Simulation summary

Calculations on ZrSi (zirconium silicide) (space group Cmmm) with DFT-PBE yield a volume of 18.2 Å³/atom. Experimentally, ZrSi (Cmcm) has a volume of 17.49 Å³/atom (diffraction).
Calculations on MgAl2SnO6 (magnesium aluminum tin oxide) (space group P-3m1) (-3% biaxial strain in the (0001) plane) with MACE-MPA-0+D3(BJ) (machine-learned potential) yield a volume of 10.8 Å³/atom.
Calculations on TiO2 (titanium oxide) (space group Pnma) (+3% biaxial strain in the (010) plane) with DFT-PBEsol yield a volume of 17.1 Å³/atom. When unstrained TiO2 (P42/mnm) is measured, the volume is 10.40 Å³/atom (diffraction).
Calculations on Co3PdFe3 intermetallic (space group R3) with DFT-PBEsol yield a volume of 11.5 Å³/atom.
With PET-MAD-S 1.6+D3(BJ) (machine-learned potential), we obtain for Pb2TiSnO6 (lead titanium tin oxide) (space group P4/mmm) (at 4 GPa) a volume of 12.5 Å³/atom.
Calculations on SiO2 (space group P6422) (+0.5% uniaxial strain along [11-20]) with DFT-r2SCAN yield a volume of 13.7 Å³/atom. In experiments on unstrained SiO2 (P6222), the volume is 13.23 Å³/atom (diffraction).
With DFT-PBEsol, we obtain for MgCdZn2O4 (space group P3m1) a volume of 12.9 Å³/atom.
With SevenNet-l3i5 (machine-learned potential), we obtain for BiGa2P (space group R3m) a volume of 26.2 Å³/atom.
Calculations on TiCoNi2Al2 intermetallic (space group Amm2) (+1.6% uniaxial strain along [010]) with DFT-PBEsol yield a volume of 12.3 Å³/atom.
With DFT-PBE, we obtain for W2MoO9 (tungsten molybdenum oxide) (space group Cmmm) (+2% uniaxial strain along [010]) a volume of 15.6 Å³/atom.
With rigid-ion Morse (force field), we obtain for GeO6SnZn2 (space group R3) (+1.5% uniaxial strain along [0001]) a volume of 10.3 Å³/atom.
With DFT-PBEsol, we obtain for Co3Ni3Sn4S4 (space group Cm) (-1.6% biaxial strain in the (001) plane) a volume of 15.1 Å³/atom.
Calculations on Ge3Si2Sn (space group Imm2) (-3% uniaxial strain along [010]) with GFN1-xTB (tight binding) yield a volume of 24.1 Å³/atom.
With CHGNet 0.3.0+D3(BJ) (machine-learned potential), we obtain for Ga2SSe (space group P-3m1) a volume of 22.3 Å³/atom.
With DFT-r2SCAN, we obtain for HfW2TiO8 (hafnium tungsten titanium oxide) (space group Cmmm) (-0.5% uniaxial strain along [001]) a volume of 11.3 Å³/atom.
With PBE+D3(BJ), we obtain for TiZr2TaSe8 (titanium zirconium tantalum selenide) (space group C2/m) a volume of 22.5 Å³/atom.